{"formula": "Cs3RbTe2", "sg": "P-4m2", "case": "under an applied pressure of 0.5 GPa", "xc": "PBEsol", "calculated min. direct gap [eV]": 1.910}
{"formula": "BaS2", "sg": "I4/mcm", "case": "+1.5% biaxial strain in the (001) plane, other dimensions held", "xc": "HSE06", "calculated min. direct gap [eV]": 2.722}
{"formula": "BeZn3Te4", "sg": "P-43m", "case": "(001) biaxial strain, ε∥ = +3%, ε⊥ = 0", "xc": "CAM-B3LYP", "calculated min. direct gap [eV]": 4.666}
{"formula": "MgZn4SSe4", "sg": "R3m", "case": "under an applied pressure of 3 GPa", "xc": "DD-PBE0", "calculated min. direct gap [eV]": 2.850}
{"formula": "BaNb2O6", "sg": "C2/m", "measured": "BaNb2O6 (C2221): band gap = 3.84 eV (powder, diffuse reflectance)", "xc": "mBJ", "calculated min. direct gap [eV]": 4.465}
{"formula": "Ca4N2BrI", "sg": "R-3m", "xc": "r²SCAN", "calculated min. direct gap [eV]": 2.810}
{"formula": "black orthorhombic CsPbI3", "xc": "r2SCAN0", "calculated min. direct gap [eV]": 4.172}
{"formula": "NaLi2Ta3O6", "sg": "Cm", "xc": "HSE06", "calculated min. direct gap [eV]": 2.793, "hole conductivity effective mass (directional harmonic mean) [m_e]": 0.674}
{"formula": "SrZnO2", "sg": "R-3m", "case": "biaxially strained by +2.4% in the (0001) plane", "measured": "SrZnO2 (Pnma): band gap = 3.95 eV (nanostructure, optical absorption edge)", "xc": "LC-ωPBE", "calculated min. direct gap [eV]": 9.822}
{"formula": "Sr6S5Se", "sg": "C2/m", "xc": "HSE06", "calculated min. direct gap [eV]": 3.754}
{"formula": "rutile SnO2", "sg": "P42/mnm", "case": "+3.6% shear deformation between [001] and [110]", "measured": "unstrained SnO2 (rutile, P42/mnm): band gap = 3.8 eV (powder, UV-vis-NIR diffuse reflectance)", "xc": "HISS", "calculated min. direct gap [eV]": 4.372, "strain-induced change in total energy [meV per atom]": 5.331, "shear stress component [GPa]": 4.034}
{"formula": "Sr3CdS4", "sg": "Pm-3m", "xc": "r²SCAN", "calculated min. direct gap [eV]": 0.437}
{"formula": "AsSBr", "sg": "P63mc", "xc": "rMS-RPBEl", "calculated min. direct gap [eV]": 1.765}
{"formula": "BaAu2O2", "sg": "I41/amd", "xc": "DD-r2SCANH", "calculated min. direct gap [eV]": 3.050}
{"formula": "Cd2SnSiP4", "sg": "I-4", "case": "in the Hg2SnSiP4 lattice", "xc": "HSE06", "calculated min. direct gap [eV]": 1.996}
{"formula": "Ag2PbSiS2Se2", "sg": "C2", "xc": "PBEsol", "calculated min. direct gap [eV]": 0.995}
{"formula": "CdI2-type HfS2", "case": "under an applied pressure of 2 GPa", "xc": "MN12-SX", "calculated min. direct gap [eV]": 2.800}
{"formula": "SnCl2", "sg": "C2/m", "measured": "SnCl2 (Pnma): band gap = 3.9 eV (300 K, diffuse reflectance)", "xc": "HISS", "calculated min. direct gap [eV]": 3.508}
{"formula": "BaSO3", "sg": "P21/m", "case": "in the BaSeO3 lattice", "xc": "HLE16", "calculated min. direct gap [eV]": 5.532}
{"formula": "MgZnGeS4", "sg": "I-4", "case": "uniaxial [110] strain of +1.2%", "xc": "HSE06", "calculated min. direct gap [eV]": 3.489}
{"formula": "MgZn2In2Se6", "sg": "P1", "case": "(100) biaxial strain, ε∥ = +2%, ε⊥ = 0", "xc": "revPBE0", "calculated min. direct gap [eV]": 2.626}
{"formula": "beta-Ga2O3", "measured": "smallest direct gap = 4.76 eV (β, monoclinic)", "xc": "B3PW91", "calculated min. direct gap [eV]": 4.431}
{"formula": "MgS", "sg": "P42/mnm", "xc": "mBEEF", "calculated min. direct gap [eV]": 4.614}
{"formula": "cinnabar (HgS)", "sg": "P3221", "case": "(0001) biaxial strain, ε∥ = +3%, ε⊥ = 0", "measured": "unstrained HgS (hexagonal, P3121): band gap = 2.0 eV (300 K)", "xc": "HSE06+D3(BJ)", "calculated min. direct gap [eV]": 2.443, "strain-induced change in total energy [meV per atom]": 5.371, "average in-plane stress (tensile positive) [GPa]": 1.248}
{"formula": "2H-MoTe2", "case": "+3.6% shear deformation between [11-20] and [0001]", "measured": "unstrained MoTe2 (P63/mmc): smallest direct gap = 1.03 eV (room-temperature photoluminescence)", "xc": "HISS+SOC", "calculated min. direct gap [eV]": 1.245}
{"formula": "Sr2SiF8", "sg": "C2/m", "case": "uniaxial [001] strain of +1%", "xc": "TM", "calculated min. direct gap [eV]": 6.542}
{"formula": "Ga2BP3", "sg": "P3m1", "case": "biaxially strained by -2.25% in the (0001) plane", "xc": "WC+SOC", "calculated min. direct gap [eV]": 1.042}
{"formula": "LiGaSeS", "sg": "I212121", "case": "biaxially strained by -0.75% in the (001) plane", "xc": "HSEsol", "calculated min. direct gap [eV]": 3.710, "strain-induced change in total energy [meV per atom]": 0.329, "average in-plane stress (tensile positive) [GPa]": -0.341}
{"formula": "CuNbO3", "sg": "C2/m", "case": "+2.4% biaxial strain in the (001) plane, other dimensions held", "measured": "unstrained CuNbO3 (C2/m): smallest direct gap = 2.09 eV (powder, diffuse reflectance)", "xc": "BLYP", "calculated min. direct gap [eV]": 1.108}
{"formula": "LaGaF6", "sg": "Fm-3m", "xc": "WC", "calculated min. direct gap [eV]": 6.574}
{"formula": "InAl2N3", "sg": "Cc", "case": "in the GaAl2N3 lattice", "xc": "HSE06", "calculated min. direct gap [eV]": 3.963}
{"formula": "K2SeO4", "sg": "I4/mmm", "case": "in the K2TeO4 lattice", "xc": "HISS", "calculated min. direct gap [eV]": 3.086}